[DFT-PBEsol] Y4GaScN6 (C2/m, no. 12): formation energy from the elements = -1.53 eV per atom
[r²SCAN+D3(BJ)] C10H4N4S4 (P2_1/c, no. 14), under 4 GPa: calculated minimum direct band gap = 1.405 eV; vs expt.: C10H4N4S4 (P21/c) at ambient pressure: optical gap 2.61 eV (powder, diffuse reflectance)
[HSE06+D3] carbon dioxide (Pbcn, no. 60), under 3 GPa: calculated band gap = 8.53 eV
[EV93] C10H8Cl2CuI2N2 (P-1): largest atomic spin magnetic moment = 0.541 μB